Computed values

Task: estimate the LDA result for SrMg4Zr in P-6m2.
Answer: formation energy from the elements 0.1 eV atom⁻¹

Task: estimate the GFN1-xTB (tight binding) result for Zr2Pt3S2Se8 in P-3m1 (+1.2% uniaxial strain along [11-20]) (remark: doubtful: it relaxed to a cell whose proportions differ from the given one's by over 8%).
Answer: calculated energy band gap 0.0 eV

Q: What does PBE give for NaBiTi2O6 (sodium bismuth titanate) in P4mm?
A: The lowest zone-center optical phonon frequency (negative if imaginary) is 82.19 1/cm, the average electronic part of the relative permittivity is 5.197, the orientationally averaged refractive index in the long-wavelength limit is 2.280 and the refractive index difference ne − no is -0.091.
Experiment gives Na0.5Bi0.5TiO3 (alloy, R3c) a refractive index of 2.346 (film, at 2066 nm, ellipsometry).

Q: What does PBEsol give for AlBSb2 in P3m1?
A: The formation energy from the elements is 0.3 eV atom⁻¹.

Q: What does PBE give for La7Os2Ni2B9 in C2/m?
A: The formation energy from the elements is -0.1 eV atom⁻¹.

Q: What does PET-OMat-S (machine-learned potential) give for Zn5HgS6 in P3m1?
A: The formation energy from the elements is -0.7 eV atom⁻¹.

Task: estimate the PBE result for NbPO5 in P4/nmm (-1% biaxial strain in the (001) plane).
Answer: E_strain 2.352 meV/atom and mean in-plane stress σ∥ (positive = tensile) -2.830 GPa

Task: estimate the PBEsol result for Zn2SSe in Pmn21 ((010)-plane biaxial strain: +0.8%) (remark: without LO-TO splitting).
Answer: maximum zone-center phonon frequency (no LO-TO splitting) 314 1/cm

Task: estimate the PET-MAD-S 1.6 (machine-learned potential) result for C15 SrPt2.
Answer: atomic volume 20 Å3/atom

Task: estimate the SevenNet-0 (machine-learned potential) result for La5YO9 in R3 ((0001)-plane biaxial strain: +2.4%).
Answer: E_strain 11.02 meV/atom and mean in-plane stress σ∥ (positive = tensile) 4.402 GPa

Q: What does r²SCAN give for CaSrTi2O6 in P4/mmm (P = 3 GPa)?
A: The atomic volume is 12 Å3/atom.

Task: estimate the GW (G₀W₀@PBE) result for ZnSiN2 (zinc silicon nitride) in P3m1.
Answer: calculated direct gap Eg,dir 1.543 eV